Task: estimate the PBEsol result for SnC (tin carbide) (Fm-3m) (remark: doubtful).
Answer: near-Fermi-level density of states (DOS, window half-width ≈ 0.4 eV) 0.373 states/eV per atom

Q: What does r2SCAN give for NbWAlC (P-6m2)?
A: The near-Fermi-level density of states (DOS, window half-width ≈ 0.4 eV) is 0.419 states/eV per atom.

Task: estimate the r2SCAN result for arsenic replacing phosphorus (site 2 of 3) in TaNbMo4P6 (tantalum niobium molybdenum phosphide) (Cm) (1-in-12 replacement).
Answer: near-Fermi-level density of states (DOS, window half-width ≈ 0.4 eV) 0.425 states/eV per atom

Task: estimate the LDA result for In substituting for Si in Ti2SiGe (C2/m) (25% In).
Answer: near-Fermi-level density of states (DOS, window half-width ≈ 0.4 eV) 0.689 states/eV per atom

Q: What does rev-vdW-DF2 give for gallium replacing tin in SnTaS3Se (Pm) (1-in-4 replacement)?
A: The near-Fermi-level density of states (DOS, window half-width ≈ 0.4 eV) is 0.296 states/eV per atom.

Q: What does PBE give for a neutral C interstitial in VSiC2 (P3m1) (32-atom cell) (remark: doubtful: the average over energy may be far from the value at the Fermi level itself, and can even change the other way)?
A: The near-Fermi-level density of states (DOS, window half-width ≈ 0.4 eV) is 0.421 states/eV per atom.

Task: estimate the PBE result for nickel replacing cobalt in cubic Laves phase Co2Ta (1-in-16 replacement).
Answer: near-Fermi-level density of states (DOS, window half-width ≈ 0.4 eV) 1.427 states/eV per atom, spin polarization near the Fermi level -11.29 %, net magnetic moment of the simulation cell (spin only) 4.247 μ_B and maximum site-projected spin moment 0.341 μ_B

Task: estimate the PBEsol result for Sn3Ge4C3 (Cm) (remark: doubtful).
Answer: near-Fermi-level density of states (DOS, window half-width ≈ 0.4 eV) 0.096 states/eV per atom

Task: estimate the PBE result for IrPt2PdSi4 (iridium platinum palladium silicide) (Pm) (biaxially strained by +2% in the ordered crystal's own (001) plane).
Answer: near-Fermi-level density of states (DOS, window half-width ≈ 0.4 eV) 0.241 states/eV per atom

Task: estimate the PBEsol result for Co substituting for Ni (12-fold site) in Ni2Cu3Al5 (Cm) (16.7% Co).
Answer: near-Fermi-level density of states (DOS, window half-width ≈ 0.4 eV) 0.324 states/eV per atom

Q: What does PBEsol give for germanium replacing silicon (site 1 of 2) in PtPdSi2 (platinum palladium silicide) (P2_1/m) (25% Ge doping)?
A: The near-Fermi-level density of states (DOS, window half-width ≈ 0.4 eV) is 0.257 states/eV per atom.

Q: What does PBEsol give for the Hf-Ti-Ni-Al compound Hf3Ti3NiAl2 (Amm2)?
A: The near-Fermi-level density of states (DOS, window half-width ≈ 0.4 eV) is 1.018 states/eV per atom.

Task: estimate the PBE+rVV10L result for Sb substituting for Si (site 2 of 4) in Ir2PtNiSi4 (Pm) (1 in 16).
Answer: near-Fermi-level density of states (DOS, window half-width ≈ 0.4 eV) 0.266 states/eV per atom

Q: What does r2SCAN give for a neutral O vacancy (site 3 of 4) in RuIr2VO8 (Cmm2) (24-atom cell)?
A: The near-Fermi-level density of states (DOS, window half-width ≈ 0.4 eV) is 0.443 states/eV per atom, the spin polarization near the Fermi level is 11.35 %, the net magnetic moment of the simulation cell (spin only) is 3.542 μ_B and the maximum site-projected spin moment is 0.896 μ_B.

Task: estimate the PBEsol result for CsRb3Au7Sn2 (R3m).
Answer: near-Fermi-level density of states (DOS, window half-width ≈ 0.4 eV) 0.257 states/eV per atom and enthalpy of mixing ΔH_mix from the R-3m end members Cs4Au7Sn2 and Rb4Au7Sn2 1.366 meV atom⁻¹

Task: estimate the PBE result for NbWTi2O8 (niobium tungsten titanium oxide) (Cm).
Answer: near-Fermi-level density of states (DOS, window half-width ≈ 0.4 eV) 0.170 states/eV per atom

Task: estimate the PBE result for a neutral silicon-on-germanium antisite defect in ordered Ge0.125Si0.875 (R3) (32-atom supercell).
Answer: near-Fermi-level density of states (DOS, window half-width ≈ 0.4 eV) 0.117 states/eV per atom

Task: estimate the r²SCAN+rVV10 result for Bi2InSbTe6 (Cm).
Answer: near-Fermi-level density of states (DOS, window half-width ≈ 0.4 eV) 0.123 states/eV per atom

Task: estimate the LAK result for Ca2Ir3O8 (R-3m) (remark: doubtful: the average over energy may be far from the value at the Fermi level itself, and can even change the other way).
Answer: near-Fermi-level density of states (DOS, window half-width ≈ 0.4 eV) 0.456 states/eV per atom

Q: What does revPBE give for a neutral vacant tantalum site in TiTaNbN3 (titanium tantalum niobium nitride) (Pmm2) (24-atom supercell)?
A: The near-Fermi-level density of states (DOS, window half-width ≈ 0.4 eV) is 0.338 states/eV per atom.

Task: estimate the LDA result for Sb substituting for Si in Sn3Ge2Si (P3m1) (1 in 4).
Answer: near-Fermi-level density of states (DOS, window half-width ≈ 0.4 eV) 0.202 states/eV per atom

Q: What does LDA give for Si4GeC3 (P-43m) (remark: doubtful)?
A: The near-Fermi-level density of states (DOS, window half-width ≈ 0.4 eV) is 0.099 states/eV per atom.

Task: estimate the AM05 result for VWN2 (vanadium tungsten nitride) (Pmm2).
Answer: near-Fermi-level density of states (DOS, window half-width ≈ 0.4 eV) 0.433 states/eV per atom

Q: What does PBEsol give for a neutral Hf vacancy in Hf2ZrC3 (P-3m1) (24-atom cell)?
A: The near-Fermi-level density of states (DOS, window half-width ≈ 0.4 eV) is 0.298 states/eV per atom.

Q: What does LDA give for a neutral vacant fluorine site in ZrNbF6 (zirconium niobium fluoride) (Fm-3m) (32-atom supercell) (remark: doubtful)?
A: The near-Fermi-level density of states (DOS, window half-width ≈ 0.4 eV) is 0.879 states/eV per atom.

Task: estimate the PBE result for TaVC (tantalum vanadium carbide) (P3m1).
Answer: near-Fermi-level density of states (DOS, window half-width ≈ 0.4 eV) 0.509 states/eV per atom

Task: estimate the PBEsol result for the Y-Ta-Mo-W compound YTaMo2W2 (Imm2).
Answer: near-Fermi-level density of states (DOS, window half-width ≈ 0.4 eV) 0.539 states/eV per atom and enthalpy of mixing ΔH_mix from the F-43m end members YTaW4 and YTaMo4 2.861 meV atom⁻¹

Task: estimate the PBEsol result for Remeika phase Sn13Rh4Ca3.
Answer: near-Fermi-level density of states (DOS, window half-width ≈ 0.4 eV) 0.412 states/eV per atom

Task: estimate the revPBE result for HfAl3 (C2/m).
Answer: near-Fermi-level density of states (DOS, window half-width ≈ 0.4 eV) 0.268 states/eV per atom

Task: estimate the PBEsol result for neutral interstitial oxygen in zinc blende BiGa (32-atom supercell) (remark: doubtful).
Answer: near-Fermi-level density of states (DOS, window half-width ≈ 0.4 eV) 0.219 states/eV per atom

Task: estimate the LDA result for MoTiS2Se2 (P-6m2).
Answer: near-Fermi-level density of states (DOS, window half-width ≈ 0.4 eV) 0.392 states/eV per atom

Q: What does WC give for brunogeierite (GeFe2O4)?
A: The near-Fermi-level density of states (DOS, window half-width ≈ 0.4 eV) is 0.459 states/eV per atom, the spin polarization near the Fermi level is -98.27 % and the maximum site-projected spin moment is 3.477 μ_B.
As measured, it has an ordered moment of 4.05 μB (for Fe, the largest amplitude of a modulated moment, at 1.8 K, by neutron diffraction, on a powder).